Calculations on rhombohedral Sb2Ga2S3Te3 (R3m) with rev-vdW-DF2 yield a V/N of 25 Å^3/atom.

With r2SCAN, we obtain for tetragonal MgPtGa (I4mm) a V/N of 16 Å^3/atom.

Calculations on V6WFe (Amm2) with r2SCAN yield a V/N of 13 Å^3/atom.

Calculations on CeCoSb2 (P4/nmm) (spins parallel) with PBEsol yield a V/N of 22 Å^3/atom.

With r2SCAN, we obtain for rhombohedral Pt2Cu3Ga2 (R3m) (-1.5% [0001] uniaxial strain) a V/N of 14 Å^3/atom.

With HSE06+D3(BJ), we obtain for ZnBi2Te (R3m) a V/N of 32 Å^3/atom.

Calculations on monoclinic ReMo3SSe7 (Pm) with r²SCAN+D3(BJ) yield a V/N of 20 Å^3/atom.

Calculations on monoclinic AsSb (C2/m) with PBEsol yield a V/N of 25 Å^3/atom. In the lab, AsSb (R-3m) shows a volume of 25.35 Å³/atom (diffraction).

With SevenNet-0 (machine-learned potential), we obtain for Y2Ni4AlGe3 (P-4m2) a V/N of 16 Å^3/atom.

Calculations on monoclinic InSH (Pm) (-1% [001] uniaxial strain) with r²SCAN+D3(BJ) yield a V/N of 22 Å^3/atom.

With r2SCAN, we obtain for monoclinic Hf5CrN6 (C2/m) (remark: not the ground state) a V/N of 11 Å^3/atom.

With HSE06+D3, we obtain for monoclinic C6H14Cl4CoAs2 (P21/c) a V/N of 12 Å^3/atom.

Calculations on rhombohedral PbHgSTe (R3m) (0.5 GPa) with r2SCAN yield a V/N of 27 Å^3/atom.

Calculations on monoclinic OsHBr2Cl4 (C2/m) ((100) plane strained biaxially by -3%) with CHGNet 0.3.0+D3(BJ) (machine-learned potential) yield a V/N of 23 Å^3/atom.

With PBEsol, we obtain for tetragonal CaCoGa6 (P4/mmm) a V/N of 18 Å^3/atom.

Calculations on tetragonal Rh4CuZnGa2 (P4/mmm) with PBEsol yield a V/N of 13 Å^3/atom.

With PBEsol, we obtain for tetragonal SrPtGa2Si (I4mm) (7.5 GPa) a V/N of 18 Å^3/atom.

Calculations on monoclinic Cd3Zn3S2Se4 (Pm) ((001) plane strained biaxially by -0.8%) with PBEsol yield a V/N of 24 Å^3/atom.

Calculations on tetragonal Ti5Mo3 (P4/mmm) with PBEsol yield a V/N of 16 Å^3/atom.

Calculations on orthorhombic CClN (Imm2) with HSE06+D3 yield a V/N of 23 Å^3/atom. Experimentally, CClN (Pmmn) has a volume of 21.63 Å³/atom (diffraction).

Calculations on Au2In2Sn (P3m1) with PBEsol yield a V/N of 24 Å^3/atom.

With r2SCAN, we obtain for Ca3LaRh4Sn8 (Cm) (at 1 GPa) a V/N of 22 Å^3/atom.

With LAK, we obtain for trigonal PbSb2O6 (P-31m) ((0001) plane strained biaxially by -4.5%) a V/N of 14 Å^3/atom. In the lab, unstrained PbSb2O6 (P-31m) shows a volume of 14.54 Å³/atom (diffraction).

With r²SCAN+rVV10, we obtain for rhombohedral C4Cl3CoO4Ge (R3) a V/N of 19 Å^3/atom.

Calculations on BaHfPb2O6 (F-43m) with GAM yield a V/N of 15 Å^3/atom.

With PBEsol, we obtain for layered LiCrO2 (FM ordering) a V/N of 9 Å^3/atom. As measured, LiCrO2 (R-3m) has a volume of 8.76 Å³/atom (diffraction).

Calculations on monoclinic HfTaTeSSe2 (Pm) ((001) plane strained biaxially by +2.4%) with rVV10 yield a V/N of 25 Å^3/atom.

Calculations on rhombohedral ScInS2 (R3m) (3 GPa) with SevenNet-l3i5 (machine-learned potential) yield a V/N of 21 Å^3/atom.

Calculations on Zn2Ti2SnO8 (C2/m) with HSE06 yield a V/N of 12 Å^3/atom.

Calculations on Sc2Al3SiGe (P-1) (P-1 order with 100% unlike pairs) with r²SCAN+D3(BJ) yield a V/N of 17 Å^3/atom.

With WC, we obtain for tetragonal ScSe4 (P4/mcc) a V/N of 23 Å^3/atom.

With LDA, we obtain for tetragonal Co2Ag3Al3 (P4/mmm) (7.5 GPa) a V/N of 13 Å^3/atom.